We ran r2SCAN with independent particles and HSE06's gap, where absorption reaches 1 per μm on stannite-type copper cobalt tin sulfide (on the r2SCAN structure) and found that its calculated optical gap is 1.58 eV.
When cubic CsSnCl3 in Pm-3m (on the r2SCAN+rVV10 structure) is calculated with r2SCAN+rVV10 with independent particles and HSE06's gap, where absorption reaches 1 per μm, the calculated optical gap is 1.17 eV. In experiments on it, the band gap is 2.83 eV (cubic perovskite, powder, 300 K, UV-visible diffuse reflectance).
When Cs2HgSn3S8 in P212121 (on the r2SCAN+rVV10 structure) is calculated with G0W0 and the Bethe-Salpeter equation, for the lowest exciton, which may be dark or indirect, the calculated optical gap is 2.88 eV. When it is measured, the band gap is 2.72 eV (orthorhombic).
When bismite (bismuth oxide) (on the r2SCAN structure) is calculated with r2SCAN with independent particles and HSE06's gap, where absorption reaches 1 per μm (remark: by direct transitions alone, 0.26 eV above the indirect gap), the calculated optical gap is 3.62 eV. In the lab, it shows a band gap of 2.8 eV (α, monoclinic).
We ran r2SCAN with independent particles and G0W0's gap, where absorption reaches 1 per μm on 3C-silicon carbide (on the r2SCAN structure) (remark: by direct transitions alone, 3.44 eV above the indirect gap) and found that its calculated optical gap is 6.01 eV. Experimentally, SiC (F-43m) has a band gap of 2.23 eV (3C, 298 K, indirect).
We ran r2SCAN+rVV10 with independent particles and HSE06's gap, where absorption reaches 1 per μm on CsGdCdSe₃ in Cmcm, orthorhombic (on the r2SCAN+rVV10 structure) and found that its calculated optical gap is 3.25 eV. Experiment gives it a band gap of 2.54 eV (single crystal, (001) face).
When fluorite thorium dioxide (on the r2SCAN structure) is calculated with r2SCAN with independent particles and HSE06's gap, where absorption reaches 1 per μm (remark: by direct transitions alone, 0.23 eV above the indirect gap), the calculated optical gap is 6.35 eV. Experimentally, ThO2 (Fm-3m) has a band gap of 5.5 eV (approximate).
We ran G0W0 and the Wannier-Mott model, for the lowest exciton, which may be dark or indirect on ZrSeS in P3m1 (on the r2SCAN+rVV10 structure) (remark: estimated for the indirect exciton, with the direct one at 2.21 eV, and with the binding by the Wannier–Mott model) and found that its calculated optical gap is 1.52 eV. When ZrSeS (P-3m1) is measured, the band gap is 1.46 eV (single crystal, n-type, approximate).